Computed values

Crystal	Space group	Case	Method	Remark	Result	experiment
La2AsTe	R-3m	+0.5% biaxial strain in the (11-20) plane	r2SCAN	-	density of electronic states g(E) within roughly 0.2 eV on either side of the Fermi level 0.443 states/eV per atom; average electron speed at the Fermi level 5.344 10⁵ m/s; strain-induced change in total energy 0.575 meV atom⁻¹; direction-averaged in-plane stress σip (positive for tension) 0.576 GPa	-
MnC₄	Pnnm, No. 58	with the lattice vectors of MnB₄	r²SCAN+SOC	-	magnetization M 0.3 μB per atom	-
Hf₂C	P3̄1m, No. 162	-	r2SCAN	-	atomic volume 16 Å^3/atom	-
Cu2CdGeSeTe3	Cm	+0.75% biaxial strain in the (001) plane	PBEsol	-	theoretical band gap 0.0 eV	-
ZrAg3	P63/mmc	-	r2SCAN	-	crystal density 9.251 g/cm^3; mean nearest-neighbour (NN) spacing 2.926 angstrom; a-axis lattice constant 6.038 angstrom; unit-cell parameter c 4.717 angstrom; mean distance d_avg of the 12 nearest atoms from the Ag site 2.974 angstrom	-
KGaSSe	C2/m, No. 12	-	evGW0@PBEsol	-	theoretical Eg^dir 2.611 eV	-
SC16 gallium arsenide	-	(111) biaxial strain, ε∥ = +2.25%, ε⊥ = 0	HISS	-	strain-induced change in total energy 12.00 meV atom⁻¹; direction-averaged in-plane stress σip (positive for tension) 3.879 GPa	-
Mg₄ZnS₂Se₃	Imm2, No. 44	-	HISS	-	theoretical band gap 4.1 eV	-
CaAg₃Ga₂	Cmmm, No. 65	-2% (001) biaxial strain	MACE-MPA-0 (machine-learned potential)	-	strain-induced change in total energy 5.590 meV atom⁻¹; direction-averaged in-plane stress σip (positive for tension) -2.322 GPa	-
In₂Au₂Sn	P3̄m1, No. 164	-	LDA	doubtful	density of electronic states g(E) within roughly 0.2 eV on either side of the Fermi level 0.385 states/eV per atom	-
Ba2CuSe3	Immm	-	HISS	-	theoretical band gap 0.0 eV	-
WInO4	Cmmm	+1% biaxial strain in the (001) plane	PBEsol	-	density of electronic states g(E) within roughly 0.2 eV on either side of the Fermi level 0.218 states/eV per atom; strain-induced change in total energy 2.248 meV atom⁻¹; direction-averaged in-plane stress σip (positive for tension) 2.966 GPa	-
Ba₂CaNbS₆	C2/m, No. 12	-	r2SCAN	-	average S-site bond length (first coordination sphere) 2.441 angstrom	-
hexagonal zinc sulfide	-	-	PET-OMat-S (machine-learned potential)	-	atomic volume 20 Å^3/atom	volume = 19.81 Å³/atom (diffraction)
ordered HfSe₀.₅S₀.₅	Imma, No. 74	-	PET-OMat-S (machine-learned potential)	-	E_f -1.1 eV/atom	-
TiAgF₆	P1̄, No. 2	+1.5% (001) biaxial strain	HISS	-	theoretical band gap 3.9 eV	-
SrCaZrPbO6	R3	-0.8% uniaxial strain along [1-100]	GW (G0W0@PBEsol)	-	theoretical Eg^dir 3.753 eV	-
Sr₂PdPtH₈	C2/m, No. 12	-	r2SCAN	-	atomic volume 12 Å^3/atom	-
InCuSb₂	Cmmm, No. 65	-	TM	-	theoretical band gap 0.0 eV	-
CoAuSn4	P4/mmm	-	HSE06	-	density of electronic states g(E) within roughly 0.2 eV on either side of the Fermi level 0.383 states/eV per atom	-
CoNi2Ga3	P4/mmm	-	SevenNet-0 (machine-learned potential)	-	VRH shear modulus G 29.69 GPa; E_Hill 83.82 GPa; C11 167.4 GPa; C12 153.6 GPa; C13 150.4 GPa; C33 177.7 GPa	-
In₃Al₄P₄As₃	R3m, No. 160	-	HSE06	without LO-TO splitting	highest optical phonon frequency at Γ 458 cm^-1	-
Ga3AlP4	R3m	-1.6% uniaxial strain along [0001]	PBEsol	-	strain-induced change in total energy 2.709 meV atom⁻¹; tension-positive uniaxial stress -2.524 GPa	-
TiOsIrIn	F4̄3m, No. 216	-	HSE06	doubtful	theoretical band gap 0.4 eV	-